Crystal & Space group & System & Functional & Remark & Result & measured \\
\hline
Br10 Co1 Y6 & P-1 & [100] axis strained uniaxially by -2% & PBEsol & - & lattice constant a 7.016 Å & - \\
Al1 B1 P2 & P-4m2 & sheared by +3% between the [110] and [001] axes & PBEsol & - & lowest optical phonon at the zone centre (negative if imaginary) 178.0 cm⁻¹ & - \\
Nb1 O4 Zr1 & P-4m2 & -0.75% (001) biaxial strain & r²SCAN & - & lattice constant a 3.548 Å; lattice constant c 5.149 Å; density 6.355 g/cm³; mean distance to the nearest neighbour 2.046 Å; shortest distance from Zr to its first shell of neighbours 2.061 Å; longest distance from Zr to its first shell of neighbours 2.061 Å & - \\
As1 Mg2 Rb1 Se1 & I-4m2 & - & r2SCAN0 & - & calculated smallest direct gap 2.246 eV & - \\
trigonal Te & - & - & PBE+D3(BJ) & without LO-TO splitting & highest zone-center phonon 127 cm-1 & highest zone-centre phonon 141.1 cm⁻¹ (hexagonal (trigonal) tellurium, Raman) \\
CuPt-ordered Ga$_{2}$PAs & - & in the unit cell of Al$_{2}$PAs & PBE & - & bulk modulus 70 GPa & - \\
Al2 As1 P1 & P3m1 & - & PBEsol0 & - & calculated smallest direct gap 3.564 eV & - \\
Ge1 N4 Si1 Zn2 & Pc & - & HSE06@PBE & - & calculated smallest direct gap 4.251 eV & - \\